Q: What does DFT (r2SCAN) give for brookite titanium dioxide?
A: The onset of strong absorption (10 per μm) is 3.343 eV, the reflectance at 589 nm is 21.48 %, the refractive index at 589 nm is 2.728, the extinction coefficient at 589 nm is 0.000, the refractive index at 193 nm is 2.056 and the extinction coefficient at 193 nm is 1.036.
In the lab, TiO2 (Pbca) shows a refractive index of 2.7 (brookite).

Task: estimate the DFT (r2SCAN) result for MnCoGe (P6_3/mmc).
Answer: net moment 1.45 μB per atom
Experimentally, it has a saturation moment per atom of 0.92 μB (Ni2In type).

Task: estimate the PET-OMat-S (machine-learned potential) result for EuMnAlIn2 (P4/mmm).
Answer: elastic constant C44 14.61 GPa, Poisson's ratio (Hill average) 0.282, longitudinal speed of sound in a polycrystal 3.865 km/s, transverse speed of sound in a polycrystal 2.128 km/s and elastic Debye temperature 245.4 K

Q: What does DFT (r2SCAN) give for In3P2Sb (I4/mmm) (at 3 GPa)?
A: The density of states within about 0.2 eV of the Fermi level is 0.464 states/eV per atom.

Task: estimate the hybrid DFT (HSE06) result for Ba3RuFe2Se9 (P-3m1) (remark: doubtful).
Answer: energy of formation -0.91 eV per atom

Q: What does DFT (r2SCAN) give for ordered In0.25Al0.75N (R3m)?
A: The bulk modulus is 188 GPa.

Task: estimate the DFT (r2SCAN) result for FeTl3 (P4_2/mnm).
Answer: energy of formation 0.28 eV per atom

Q: What does r²SCAN+SOC give for Fe2AlB2 (Cmmm)?
A: The net moment is 0.60 μB per atom.
When Fe2AlB2 (Cmmm) is measured, the saturation moment per atom is 0.5 μB (orthorhombic AlFe2B2 type, powder, SQUID magnetometry).

Task: estimate the DFT (r2SCAN) result for orthorhombic barium disilicide (+0.75% biaxial strain in the (010) plane).
Answer: lattice constant a 9.109 Å, lattice constant b 6.715 Å, lattice constant c 11.68 Å, density 3.597 g/cm³, mean distance to the nearest neighbour 2.736 Å and shortest distance from Si to its first shell of neighbours 2.386 Å
Experiment gives BaSi2 (Pnma) a = 8.92, b = 6.75, c = 11.57 Å (diffraction, on the paper's own axes). Experiment gives unstrained BaSi2 (orthorhombic BaSi2 type, Pnma) a density of 3.54 g/cm³.

Q: What does r²SCAN+rVV10 give for Ti2Re2S3Te5 (P3m1)?
A: The density of states within about 0.4 eV of the Fermi level is 0.536 states/eV per atom and the spin polarisation near the Fermi level is 16.89 %.

Task: estimate the DFT (r2SCAN) result for BeLi2F4 (I-42m).
Answer: density 2.367 g/cm³, mean distance to the nearest neighbour 1.660 Å, lattice constant a 4.881 Å, lattice constant c 5.826 Å and mean distance from the Li site to its 12 nearest neighbours 2.460 Å

Q: What does DFT (PBEsol) give for La3Sb2Te (P63/mmc)?
A: The volume is 33.7 Å³ per atom.

Task: estimate the DFT (r2SCAN) result for Cr3GaN (Cmcm) (remark: doubtful).
Answer: energy of formation -0.31 eV per atom

Task: estimate the rigid-ion Morse (force field) result for cubic perovskite barium zirconate (-3% biaxial strain in the (110) plane).
Answer: energy relative to the unstrained cell 31.08 meV/atom and mean in-plane stress, positive in tension -11.85 GPa

Q: What does DFT (PBEsol) give for FeCo3Ni2 (Amm2)?
A: The theoretical band gap is 0.00 eV.

Q: What does PET-MAD-S 1.6 (machine-learned potential) give for CaCdGa3 (I-4m2)?
A: The lowest optical phonon at the zone centre (negative if imaginary) is 55.20 cm⁻¹.